First-principles data

Formula; Symmetry; Method; Result; experimental value
Cd13Sb10; P1; HSE; theoretical least direct gap 0.74 eV; -
GaY3O6; #36; r²SCAN; theoretical band gap 4.43 eV; band gap 5.49 eV (powder, UV-visible absorption)